Formula	Space group	Case	observed	Functional	Result
HgAu2SnSe3S	Cm	-	-	r2SCAN+rVV10	density 7.83 g cm⁻³; E_hull (compound itself excluded from the hull) 123 meV atom⁻¹; cohesive energy per atom 3.02 eV atom⁻¹
strontium gallium oxide (Sr5Ga6O14)	P2_1/c	Bi_Sr	-	the study of a defect (r2SCAN, against HSE06's band edges)	ΔHf of the defect at EF = E_VBM + Eg/2 in its most favorable growth limit 0.94 eV
Th-Ni-Zn compound ThNi2Zn3	P6/mmm	-	-	r2SCAN	volume 15.7 Å³ per atom
Mg(BF4)F	C2/c	-	-	r2SCAN+rVV10	volume 11.2 Å³ per atom
CdSiN2	Pna2_1	-	-	DD-r2SCANH with spin-orbit coupling	Eg^dir − Eg (DD-r2SCANH) 0.54 eV
strontium copper fluoride (SrCuF4)	I4/mcm	-	-	a learned potential, on slabs that it relaxed and DFT didn't	average surface energy of the equilibrium crystal shape from slabs relaxed with a machine-learned potential rather than DFT 0.64 J m⁻²; area fraction of the dominant facet family in the Wulff shape (MLIP-relaxed slabs, no DFT relaxation) 54 %; flatness of the Wulff polyhedron based on surface slabs relaxed only with a machine-learned force field 1.04; elongation of the Wulff construction from slabs optimized with a machine learning interatomic potential but not with DFT 1; Wulff shape sphericity (MLIP-relaxed slabs, no DFT relaxation) 0.94
strontium arsenide (SrAs2)	P2_1/m	-	-	r2SCANh	net magnetic moment μ 0.00 μB/atom
Zn5Se4S	R3m	-	ZnS0.2Se0.8 (P63mc): band gap = 2.84 eV (nanostructure, UV-vis absorption edge)	HSE06	theoretical smallest direct band-gap energy Eg,dir 2.50 eV; theoretical Eg (with SOC) 2.36 eV